Calculated properties

compound	space group	case	functional	remark	result	measured
trigonal ordered GaTe0.5Se0.5	#156	-	GLLB-SC	-	theoretical minimum direct energy gap 0.528 eV	GaTe0.5Se0.5 (alloy, monoclinic, C2/m): band gap 1.8 eV (nanostructure, photoluminescence)
Heusler LiAg2In	-	-	PBEsol	-	elastic tensor component C44 45.32 GPa; Poisson's ratio (Voigt–Reuss–Hill average) 0.375	-
orthorhombic indium gallium aluminum nitride (InGaAlN3)	#44	-	HSE06@PBE	-	theoretical minimum direct energy gap 2.345 eV	-
BeS	P42/mnm	-	PBEsol	-	average electron effective mass 0.47 m_e	-
orthorhombic ordered Hf0.5Zr0.5O2	#59	+1.5% biaxial strain parallel to (001), zero out-of-plane strain	PBE0@PBE	-	theoretical minimum direct energy gap 6.865 eV	-
L10 TiAl	-	at the lattice parameters of TiGa	PET-OMAD-S (machine-learned potential)	-	K0 126 GPa	unstrained TiAl (γ, P4/mmm): bulk modulus 110 GPa (298 K)
trigonal TiSnS3Se	#156	-	PET-OMat-S+D3(BJ) (machine-learned potential)	-	elastic tensor component C44 7.67 GPa	-
orthorhombic Eu-Co-Al compound EuCoAl4	#51	-	PBE+U	-	formation enthalpy -0.42 eV/atom	-
molybdenum rhenium sulfide (MoReS4)	-	ultrathin sheet, in-plane εxx = εyy = -0.8%	PBE	-	lowest Γ-point phonon frequency excluding acoustic modes (imaginary reported as negative) 110.6 1/cm	-
orthorhombic ordered Zr0.5Ti4.5Ge3	#38	-	PET-OMat-S (machine-learned potential)	-	formation enthalpy -0.72 eV/atom	-
orthorhombic silver aluminum antimonide (Ag5Al3Sb4)	#25	-	PET-MAD-S 1.6 (machine-learned potential)	without LO-TO splitting	highest optical phonon frequency at Γ 211 1/cm	-
monoclinic B6P3AsSb2	#6	-	SevenNet-0 (machine-learned potential)	without LO-TO splitting	highest optical phonon frequency at Γ 674 1/cm	-
rhombohedral strontium tungsten oxide (Sr3WO6)	#148	at the lattice parameters of Ca3WO6	rSCAN	-	average electron effective mass 1.30 m_e	-
M'-YTaO4	#13	ε_biax = +1% in the (010) plane	PBE	-	unit-cell parameter a 5.196 Å; b-axis lattice constant 5.477 Å; c-axis lattice parameter 5.386 Å; mass density 7.279 g/cc; mean nearest-neighbour distance 1.995 Å; minimum first-shell coordination distance d_min of Y 2.316 Å	YTaO4 (M' monoclinic, P2/c): density 7.55 g/cm³ (lightly doped phosphor); YTaO4 (P2/c): a = 5.109, c = 5.296 Å (powder, synchrotron X-ray diffraction, on the paper's own axes)
cubic Pt-Cu compound PtCu3	#221	-	PBE	-	unit-cell parameter a 3.730 Å; mass density 12.34 g/cc; mean nearest-neighbour distance 2.638 Å	a = 3.68 Å (cP4)
Mn3NiN	P4/mmm	-1% uniaxial strain along [110]	PBEsol	-	cell volume per atom 10.1 Å^3/atom	unstrained Mn3NiN (Pm-3m): volume 11.74 Å³/atom (diffraction)
orthorhombic Zn3Se2Te	#44	-	Stillinger-Weber (force field)	-	K0 75 GPa	-
SnSiO4	C2	+1.2% biaxial strain in the (010) plane	mBJ	-	directionally averaged hole effective mass (harmonic mean) 2.857 m_e	-
rhombohedral In2O3	-	shear strain of +3% between the [1-100] and [0001] directions	r2SCAN	-	ΔE vs. the undeformed cell 2.357 meV/atom; stress in shear 1.960 GPa	-
monoclinic Ge3C	#8	-	LDA	doubtful: it includes the strain energy of another functional's geometry	formation enthalpy 0.54 eV/atom	-
RuPd2NiGe2	P-4m2	+1% biaxial strain in the (001) plane	PBEsol	-	unit-cell parameter a 3.671 Å; c-axis lattice parameter 6.343 Å; mass density 10.06 g/cc; mean nearest-neighbour distance 2.422 Å; minimum first-shell coordination distance d_min of Ru 2.419 Å; longest Ru–X distance (X = first-shell neighbor) 2.596 Å	-
KPdIn	F-43m	at 4.5 GPa	PBE	-	unit-cell parameter a 6.763 Å; mass density 5.591 g/cc; mean nearest-neighbour distance 2.928 Å; minimum first-shell coordination distance d_min of In 2.928 Å; longest In–X distance (X = first-shell neighbor) 2.928 Å; (V − V0)/V0 -11.03 %	-
Nb6AlSb	Pm-3	-	PET-MAD-S 1.6 (machine-learned potential)	-	formation enthalpy -0.30 eV/atom	-
rhombohedral indium scandium zinc oxide (InScZnO4)	#160	uniaxial [1-100] strain of +1.5%	PBEsol	-	cell volume per atom 12.6 Å^3/atom	-
tetragonal sodium copper oxide (NaCuO)	#139	-	PBE	-	average electron effective mass 0.64 m_e	-
trigonal Pb3STe2	#164	-	HSE06	-	theoretical minimum direct energy gap 1.148 eV	-
Li3Ag3I5Br	P3m1	-	PBEsol	-	formation enthalpy -0.85 eV/atom	-
zinc-blende ZnSe	#216	uniaxial [110] strain of -2.4%	GLLB-SC	-	average electron effective mass 0.12 m_e	unstrained ZnSe (F-43m): electron mass 0.14 m_e (298 K)
Y4PTe3	Pm-3m	-	PBE	-	cell volume per atom 27.7 Å^3/atom	-
rhombohedral scandium indium gallium oxide (ScInGa2O6)	#146	-	PBEsol	without LO-TO splitting	highest optical phonon frequency at Γ 634 1/cm	-
GeSb2S4	-	ultrathin sheet	vdW-DF-cx	doubtful: the gap is so narrow that the bands may be crossed or inverted	theoretical electronic band gap 0.11 eV	-
monoclinic Ni2ZrGeN4	#8	-	optB88-vdW	-	cell volume per atom 15.5 Å^3/atom	-